With SevenNet-l3i5 (machine-learned potential), we obtain for Sc2GaAl3N6 (space group Cm, no. 8) (remark: without LO-TO splitting) a highest Γ-point phonon frequency of 785 cm^-1.

Calculations on Ga4Te2SeS (space group P3m1) with PBE+D3(BJ) (remark: without LO-TO splitting) yield a highest Γ-point phonon frequency of 294 cm^-1.

With DFT (PBEsol), we obtain for Ba2ZrTiO6 (space group Fm-3m, no. 225) (remark: without LO-TO splitting) a highest Γ-point phonon frequency of 779 cm^-1.

With DFT (PBEsol), we obtain for zircon thorium germanate (under uniaxial strain of -2% in the [100] direction) (remark: without LO-TO splitting) a highest Γ-point phonon frequency of 819 cm^-1.

With MACE-MPA-0+D3(BJ) (machine-learned potential), we obtain for Sn4S5Se3 (space group P3m1, no. 156) (remark: without LO-TO splitting) a highest Γ-point phonon frequency of 337 cm^-1.

Calculations on NiCu2 (space group Fm-3m) with PET-OMat-S (machine-learned potential) (remark: without LO-TO splitting) yield a highest Γ-point phonon frequency of 264 cm^-1.

With DFT (PBEsol), we obtain for cotunnite (lead chloride) (under uniaxial strain of +1.6% in the [100] direction) (remark: without LO-TO splitting) a highest Γ-point phonon frequency of 220 cm^-1.

Calculations on B2 nickel monoaluminide (under uniaxial strain of -2% in the [111] direction) with DFT (PBEsol) (remark: without LO-TO splitting) yield a highest Γ-point phonon frequency of 334 cm^-1.

Calculations on CoPtAl2 (space group P4/mmm) with PET-OMat-S (machine-learned potential) (remark: without LO-TO splitting) yield a highest Γ-point phonon frequency of 405 cm^-1.

As measured, AlN (F-43m) has a highest zone-centre phonon of 646 cm⁻¹ (film, infrared spectroscopic ellipsometry). With r²SCAN+rVV10, we obtain for 2H-aluminum nitride (ε_biax = -1.5% in the (0001) plane) (remark: without LO-TO splitting) a highest Γ-point phonon frequency of 760 cm^-1.

Calculations on PbSnZr2O6 (space group P4/mmm, no. 123) with SevenNet-l3i5 (machine-learned potential) (remark: without LO-TO splitting) yield a highest Γ-point phonon frequency of 729 cm^-1.

With DFT (PBE), we obtain for AgNiSn2 (space group P-3m1, no. 164) (remark: without LO-TO splitting) a highest Γ-point phonon frequency of 194 cm^-1.

Experimentally, unstrained ZnTe (F-43m) has a highest zone-centre phonon of 176.8 cm⁻¹ (inelastic neutron scattering at room temperature). With DFT (PBE), we obtain for ZnTe (zinc telluride) (space group F-43m, no. 216) (ε_biax = -1% in the (001) plane) (remark: without LO-TO splitting) a highest Γ-point phonon frequency of 171 cm^-1.

Calculations on SrPbPI (space group Pmm2) with PBE+D3(BJ) (remark: without LO-TO splitting) yield a highest Γ-point phonon frequency of 276 cm^-1.

Calculations on ZrN (zirconium nitride) (space group P6_3/mmc, no. 194) (ε_biax = +0.75% in the (10-10) plane) with DFT (PBE) (remark: without LO-TO splitting) yield a highest Γ-point phonon frequency of 602 cm^-1.

With MACE-MPA-0 (machine-learned potential), we obtain for CdHgS2 (space group P-4m2) (-2.25% biaxial strain in the (001) plane) (remark: without LO-TO splitting) a highest Γ-point phonon frequency of 266 cm^-1.

With MACE-MPA-0 (machine-learned potential), we obtain for NbZrTi2O8 (space group P-4m2, no. 115) (remark: without LO-TO splitting) a highest Γ-point phonon frequency of 643 cm^-1.

With PET-OMat-S (machine-learned potential), we obtain for RhAl3 (space group R-3m, no. 166) (remark: without LO-TO splitting) a highest Γ-point phonon frequency of 363 cm^-1.

With DFT (PBEsol), we obtain for KPb2PCl2 (space group P-6m2, no. 187) (P = 2 GPa) (remark: without LO-TO splitting) a highest Γ-point phonon frequency of 250 cm^-1.

Calculations on MoSiC2 (space group P3m1, no. 156) (+3% [0001] uniaxial strain, lateral dimensions fixed) with PET-OMat-S (machine-learned potential) (remark: without LO-TO splitting) yield a highest Γ-point phonon frequency of 781 cm^-1.

With vdW-DF, we obtain for LaAgZn (space group P-6m2, no. 187) (remark: without LO-TO splitting) a highest Γ-point phonon frequency of 171 cm^-1.

Experiment gives InGaP2 (alloy, F-43m) a highest zone-centre phonon of 372 cm⁻¹ (infrared transmission). Calculations on CuAu-ordered InGaP2 with GFN1-xTB (tight binding) (remark: without LO-TO splitting) yield a highest Γ-point phonon frequency of 334 cm^-1.

Calculations on Ga3Al2As4Sb (space group R3m, no. 160) with PET-OMat-S (machine-learned potential) (remark: without LO-TO splitting) yield a highest Γ-point phonon frequency of 350 cm^-1.

With DFT (PBEsol), we obtain for AgCu2Al (space group F-43m, no. 216) (remark: without LO-TO splitting) a highest Γ-point phonon frequency of 264 cm^-1.

With Stillinger-Weber (force field), we obtain for CdHgTe2 (space group R3m, no. 160) (remark: without LO-TO splitting) a highest Γ-point phonon frequency of 198 cm^-1.

With r2SCAN meta-GGA, we obtain for TaZn2 (space group Fd-3m, no. 227) (remark: without LO-TO splitting) a highest Γ-point phonon frequency of 338 cm^-1.

Calculations on BaCaYTaO6 (space group F-43m, no. 216) with DFT (PBE) (remark: without LO-TO splitting) yield a highest Γ-point phonon frequency of 826 cm^-1.

Calculations on Ga4P3As (space group P-4m2) (-1.6% biaxial strain in the (001) plane) with SevenNet-l3i5 (machine-learned potential) (remark: without LO-TO splitting) yield a highest Γ-point phonon frequency of 336 cm^-1.

With DFT (PBEsol), we obtain for SrCdZnAs2 (space group P3m1, no. 156) (ε_biax = +1% in the (0001) plane) (remark: without LO-TO splitting) a highest Γ-point phonon frequency of 185 cm^-1.

Calculations on a sheet of GeBr2 (germanium dibromide) with DFT (PBE) (remark: without LO-TO splitting) yield a highest Γ-point phonon frequency of 209 cm^-1.

With r2SCAN meta-GGA, we obtain for rock-salt HfC (space group Fm-3m) (remark: without LO-TO splitting) a highest Γ-point phonon frequency of 421 cm^-1.

With PET-MAD-S 1.6 (machine-learned potential), we obtain for MgAl3B8 (space group Pmmm, no. 47) (ε_biax = +2.4% in the (001) plane) (remark: without LO-TO splitting) a highest Γ-point phonon frequency of 888 cm^-1.